DFT results

[DFT (r2SCAN)] Mg6Sc5Zr3 (space group Amm2, no. 38), ordered Amm2 structure with 62% unlike-atom pairs: density of states within about 0.4 eV of the Fermi level = 0.820 states/eV per atom
[DFT (r2SCAN)] Hf3RuCo2 (space group P-3m1): density of states within about 0.4 eV of the Fermi level = 0.425 states/eV per atom, spin polarisation near the Fermi level = 57.25 %, largest spin moment on one atom = 1.407 μB
[DFT (PBEsol)] Mo10CuAgAl4 (space group I-42m): density of states within about 0.4 eV of the Fermi level = 0.628 states/eV per atom
[hybrid DFT (HSE06)] Ni5Sn (space group R32), no spin: density of states within about 0.4 eV of the Fermi level = 0.783 states/eV per atom, energy relative to the ferromagnetic start = 210.0 meV per Ni atom
[DFT (r2SCAN)] Ge4NiPt3Zr4 (space group Pm, no. 6), uniaxial strain ε = +1.5% along [010]: density of states within about 0.4 eV of the Fermi level = 0.305 states/eV per atom, energy relative to the unstrained cell = 2.155 meV/atom, uniaxial stress, positive in tension = 2.829 GPa
[TM] ordered TaSe0.75S1.25 (space group Cm, no. 8), ordered Cm structure with 58% unlike-atom pairs: density of states within about 0.4 eV of the Fermi level = 0.455 states/eV per atom
[DFT (r2SCAN)] AsSb2SeY4 (space group Imma, no. 74), ordered Imma structure with 46% unlike-atom pairs: density of states within about 0.4 eV of the Fermi level = 0.254 states/eV per atom, energy relative to the P2/m order = -0.130 meV/atom
[DFT (PBEsol)] In2Pt3 (space group P6_3/mmc, no. 194), uniaxial strain ε = -1% along [1-100] (remark: doubtful): density of states within about 0.4 eV of the Fermi level = 0.213 states/eV per atom
[optPBE-vdW] GeNb3O6 (space group P6_322, no. 182), (0001) biaxial strain, ε∥ = +1.6%, ε⊥ = 0: density of states within about 0.4 eV of the Fermi level = 0.456 states/eV per atom, energy relative to the unstrained cell = 8.407 meV/atom, mean in-plane stress, positive in tension = 6.460 GPa
[hybrid DFT (HSE06)] Ta5CoRu5Pt (space group Imm2): density of states within about 0.4 eV of the Fermi level = 0.440 states/eV per atom
[TM] MoS8Sn2Zr (space group C2/m, no. 12): density of states within about 0.4 eV of the Fermi level = 0.452 states/eV per atom
[hybrid DFT (HSE06)] Au4S3 (space group I41/amd), on the lattice of Cu4S3: density of states within about 0.4 eV of the Fermi level = 0.337 states/eV per atom
[DFT (PBEsol)] Hf3CN2 (space group C2/m), C2/m order with 44% unlike pairs: density of states within about 0.4 eV of the Fermi level = 0.249 states/eV per atom, energy relative to the C2/m order with 50% unlike pairs = -0.537 meV/atom
[rVV10] Ge6Ir6U (space group P6/mmm, no. 191) (remark: not the ground state): density of states within about 0.4 eV of the Fermi level = 0.663 states/eV per atom, spin polarisation near the Fermi level = 39.12 %, largest spin moment on one atom = 1.859 μB
[r²SCAN+D3(BJ)] NbSe2 (space group P6_3/mmc, no. 194), uniaxial strain ε = -1.5% along [1-100]: density of states within about 0.4 eV of the Fermi level = 0.590 states/eV per atom, energy relative to the unstrained cell = 1.991 meV/atom, uniaxial stress, positive in tension = -1.975 GPa
[TM] CoFeMn (space group Pnma, no. 62), uniaxial strain ε = -1% along [010]: density of states within about 0.4 eV of the Fermi level = 1.209 states/eV per atom
[DFT (PBEsol)] Cu6NbTi5 (space group Immm, no. 71), at the lattice parameters of Ti5NbIr6: density of states within about 0.4 eV of the Fermi level = 1.099 states/eV per atom
[hybrid DFT (HSE06)] VAu4 (space group C2/m): density of states within about 0.4 eV of the Fermi level = 0.227 states/eV per atom, largest spin moment on one atom = 2.504 μB [observed: VAu4 (I4/m): ordered moment = 1 μB (for V, pulsed-field magnetization)]
[SCAN] Al2B4N5P (space group P3m1): density of states within about 0.4 eV of the Fermi level = 0.152 states/eV per atom
[DFT (PBEsol)] BiSY (space group P4/nmm, no. 129): density of states within about 0.4 eV of the Fermi level = 0.134 states/eV per atom, shear modulus (Hill average) = 36.09 GPa, Young's modulus (Hill average) = 92.75 GPa, highest zone-centre vibration of the computed cell = 288.6 cm⁻¹, Poisson's ratio (Hill average) = 0.285, longitudinal speed of sound in a polycrystal = 4.030 km/s
[DFT (r2SCAN)] Cd2In3MnS8 (space group R-3m, no. 166), at the lattice parameters of Mg2In3MnS8: density of states within about 0.4 eV of the Fermi level = 0.142 states/eV per atom, spin polarisation near the Fermi level = 99.80 %, largest spin moment on one atom = 3.918 μB
[hybrid DFT (HSE06)] La8S3Sb2Sc2Se (space group C2/m, no. 12): density of states within about 0.4 eV of the Fermi level = 0.649 states/eV per atom
[DFT (r2SCAN)] PbRh6Sn (space group C2/m, no. 12), C2/m-type ordering: density of states within about 0.4 eV of the Fermi level = 1.062 states/eV per atom, energy relative to the Cmmm order = -2.227 meV/atom
[HLE17] Mg4Sb3SnSr4 (space group Pm, no. 6): density of states within about 0.4 eV of the Fermi level = 0.449 states/eV per atom
[DFT (r2SCAN)] Hf2O9Pb3Ta (space group P-3m1, no. 164): density of states within about 0.4 eV of the Fermi level = 0.311 states/eV per atom
[DFT (PBEsol)] BiCo2F9 (space group P321, no. 150): density of states within about 0.4 eV of the Fermi level = 0.659 states/eV per atom, spin polarisation near the Fermi level = -57.94 %, largest spin moment on one atom = 3.000 μB
[HLE17] CaO12Zn7 (space group Im-3, no. 204): density of states within about 0.4 eV of the Fermi level = 1.044 states/eV per atom
[AM05] NiPt3Si8 (space group Pm-3m, no. 221), -1.2% biaxial strain parallel to (110): density of states within about 0.4 eV of the Fermi level = 0.310 states/eV per atom, mean in-plane stress, positive in tension = -1.462 GPa
[hybrid DFT (HSE06)] tetragonal Si3W5, +1.6% biaxial strain parallel to (110): density of states within about 0.4 eV of the Fermi level = 0.464 states/eV per atom, energy relative to the unstrained cell = 12.02 meV/atom, mean in-plane stress, positive in tension = 8.060 GPa
[DFT (r2SCAN)] ordered Ta1.5Nb0.5Mo (space group I4/mmm, no. 139), +0.5% biaxial strain parallel to (001): density of states within about 0.4 eV of the Fermi level = 0.977 states/eV per atom, energy relative to the unstrained cell = 0.818 meV/atom, mean in-plane stress, positive in tension = 1.641 GPa
[hybrid DFT (HSE06)] Sc2Ti2BiSb (space group Cmmm): density of states within about 0.4 eV of the Fermi level = 0.852 states/eV per atom
[DFT (PBEsol)] Ir4Mn (space group C2/m, no. 12), under 4 GPa pressure: density of states within about 0.4 eV of the Fermi level = 0.937 states/eV per atom, largest spin moment on one atom = 2.139 μB